With LAK, we obtain for hexagonal bismuth tellurochloride (space group P6_3mc, No. 186) a formation energy of -0.7 eV/atom. Experiment gives BiTeCl (P63mc) a formation enthalpy of -165 kJ/mol, or -0.571 eV per atom (give or take 0.023, at 298 K, from vapour pressures).
Calculations on orthorhombic calcium gallate (space group Pna2_1, No. 33) with DFT (PBEsol) yield a formation energy of -2.3 eV/atom.
With HSE06 hybrid DFT, we obtain for mixed-valence perovskite AuCsI3 a volume per atom of 45 Å³ per atom. Experimentally, it has a volume of 41.49 Å³/atom (297 K, diffraction).
With evGW0, we obtain for zinc-blende cadmium telluride (lattice parameters and atomic positions from r2SCAN+rVV10) a computed E_g (direct) of 1.89 eV. In experiments on CdTe (F-43m), the band gap is 1.5 eV (zinc blende).
Calculations on hexagonal AgYbGe (space group P-62m, No. 189) with HSE06 hybrid DFT yield a formation energy of -0.4 eV/atom.
With CAM-B3LYP, we obtain for matlockite-type lanthanum oxychloride (geometry optimized with r2SCAN) a computed energy gap of 8.8 eV.
Calculations on tetragonal scheelite bismuth vanadate (space group I4_1/a, No. 88) with revTPSS yield a formation energy of -1.9 eV/atom.
With LAK, we obtain for orthorhombic titanium monoboride (space group Pnma, No. 62) a formation energy of -0.9 eV/atom. Experiment gives TiB (Pnma) a formation enthalpy of -160.25 kJ/mol, or -0.83044 eV/atom (298 K).
With HSEsol, we obtain for orthorhombic cesium lead bromide a bulk modulus K of 19 GPa. Experimentally, it has a bulk modulus of 15.5 GPa.
Calculations on beta-ferrous sulfate with PBE+U yield a volume per atom of 13 Å³ per atom. When it is measured, the volume is 11.81 Å³/atom (293 K, diffraction).
Calculations on B2 cesium iodide with vdW-DF-cx yield a Γ-point TO mode frequency of 63.2 cm⁻¹. Experiment gives it a zone-centre TO phonon of 63.7 cm⁻¹ (table mostly at 300 K).
With revPBE, we obtain for hexagonal Mo3Ni2O8 (space group P6_3mc, No. 186) a volume per atom of 11 Å³ per atom.
With PBE0, we obtain for demicheleite-(I) (bismuth sulfoiodide) (remark: it relaxed far from the starting structure) a formation energy of -0.4 eV/atom. In experiments on it, the formation enthalpy is -0.4018 eV/atom (powder, 298 K, decomposition pressure measurements).
Calculations on half-Heusler ZrCoSb (space group F-43m) with r²SCAN0 yield a lattice parameter a of 6.014 Å. Experimentally, it has a = 6.068 Å (half-Heusler).
Calculations on atokite (SnPd3) with r2SCAN meta-GGA yield a formation energy of -0.5 eV/atom.
With vdW-DF2, we obtain for perovskite KCuF3 (space group I4/mcm) (remark: in its own antiferromagnetic order) a net magnetization of 0.0 Bohr magnetons per atom.
With revPBE, we obtain for monoclinic chromium(II) sulfide a computed energy gap of 0.0 eV.
Calculations on BiCu3S3 (space group P212121) with revPBE+D3 (remark: it relaxed far from the starting structure; the highest polar mode's) yield a Γ-point TO mode frequency of 372 cm⁻¹.
Calculations on orthorhombic Sr4V2O21Se6 (space group Fdd2, No. 43) with rev-vdW-DF2 yield a volume per atom of 15 Å³ per atom. Experimentally, it has a volume of 14.90 Å³/atom (296 K, diffraction).
With LAK, we obtain for NaCl-type ytterbium phosphide a lattice parameter a of 5.657 Å. Measurements on it find a = 5.555 Å (NaCl type).
Calculations on β-lithium gallate with BLYP yield a formation energy of -2.1 eV/atom.
With vdW-DF2, we obtain for Cs2HfF6 (space group P-3m1) a volume per atom of 21 Å³ per atom. When it is measured, the volume is 19.65 Å³/atom (diffraction).
Calculations on 3R-silver indium oxide (geometry optimized with r2SCAN) with G0W0 from r²SCAN, plus r²SCAN's shift by spin-orbit coupling yield a computed E_g (direct) of 2.70 eV. Experiment gives AgInO2 (R-3m) a smallest direct gap of 3.0 eV (3-layer polytype, powder, diffuse reflectance).
Calculations on BaZnF4 (space group Cmc21) with r²SCAN+D4 yield a bulk modulus K of 62 GPa.
With optB86b-vdW, we obtain for monoclinic BiVO8Se2 (space group P2_1/c, No. 14) a computed energy gap of 2.2 eV.
With r²SCAN+D3, we obtain for pyrite-type manganese ditelluride (remark: D3 may have made this false) a formation energy of -0.4 eV/atom. In the lab, it shows a formation enthalpy of -30 kcal/mol (298 K).
With r²SCAN+D4, we obtain for B2 ruthenium aluminide (space group Pm-3m, No. 221) a bulk modulus K of 227 GPa. In the lab, RuAl (Pm-3m) shows a bulk modulus of 208 GPa.
With HSE06 hybrid DFT, we obtain for cubic zirconium dodecaboride (space group Fm-3m, No. 225) a formation energy of -0.2 eV/atom.
Calculations on galena (lead sulfide) with RPBE yield a bulk modulus K of 47 GPa. Experiment gives it a bulk modulus of 62.2 GPa (300 K).
With OFR2, we obtain for rhombohedral antimony arsenide (space group R3m, No. 160) a volume per atom of 25 Å³ per atom. Experiment gives SbAs (R-3m) a volume of 25.35 Å³/atom (diffraction).
With r²SCAN+rVV10, we obtain for orthorhombic Cd3Cs2Te4 (space group Ibam, No. 72) a cohesive energy (E_c) of 2.60 eV/atom.
Calculations on orthorhombic lanthanum nickel carbide (space group Amm2, No. 38) with revTPSS yield a longitudinal elastic wave velocity of 6.14 km/s, a transverse elastic wave velocity of 3.51 km/s and a θ_D of 482 K. As measured, it has a Debye temperature of 445 K (orthorhombic Amm2, calorimetric, low-temperature specific heat).